* K12WO6 in R-3, pH: 7: a Pourbaix diagram (r2SCAN, with tabulated energies of ions and oxides) driving force to decompose in water at pH 7 and 0 V 1.43 eV per atom, share of its atoms other than O and H that dissolve or leave as gas at pH 7 and 0 V 100 %, volume of the solids with oxygen that it turns into at pH 7 and 0 V, over its own 0.0